HSE06 gives Sc2InN3 (#71) a calculated VBM–CBM gap of 2.26 eV.

r2SCAN+SOC predicts that In3AlPNSb2 (#6) has a calculated VBM–CBM gap of 0.00 eV.

r²SCAN gives CsAcTeSe (#160) ([11-20] axis strained uniaxially by +1%) a calculated VBM–CBM gap of 2.39 eV.

HSE06 predicts that KCaAs (#129) has a calculated VBM–CBM gap of 2.06 eV.

HSE06 gives CaSb2S3O (#8) a calculated VBM–CBM gap of 2.21 eV.

HSEsol predicts that V2Te (P4/nmm) has a calculated VBM–CBM gap of 0.00 eV.

HSE06 gives ilmenite-type MnNiO3 (#148) (biaxially strained by -3% in the (0001) plane, cell otherwise fixed) a calculated VBM–CBM gap of 3.64 eV. As measured, MnNiO3 (rhombohedral, R-3) has a band gap of 2.2 eV (nanostructure, UV-visible absorption).

HSE06 predicts that Hf6N2O (#162) (P = 2.5 GPa) has a calculated VBM–CBM gap of 0.00 eV.

HSEsol predicts that HgInPSe (#160) has a calculated VBM–CBM gap of 0.62 eV.

HSE06 predicts that AgAlSeS (#24) has a calculated VBM–CBM gap of 2.67 eV.

HSE06 predicts that YTiNO2 (I212121) has a calculated VBM–CBM gap of 2.51 eV.

HSEsol predicts that Ta5Cr (#12) ([001] axis strained uniaxially by +2%) has a calculated VBM–CBM gap of 0.00 eV.

vdW-DF2 gives RbLi2O3 (#44) a calculated VBM–CBM gap of 1.83 eV.

LMBJ gives ordered Mg0.25Cd0.75Se0.25S0.75 (#160) a calculated VBM–CBM gap of 2.85 eV.

HSE06 predicts that La2AlSi2 (#71) (in the unit cell of La2InSi2) has a calculated VBM–CBM gap of 0.00 eV.

RS-DDH predicts that aluminum arsenide (AlAs) ([110] axis strained uniaxially by -1.5%) has a calculated VBM–CBM gap of 2.00 eV. Measurements on unstrained AlAs (zinc blende, F-43m) find a band gap of 2.15 eV (300 K, indirect).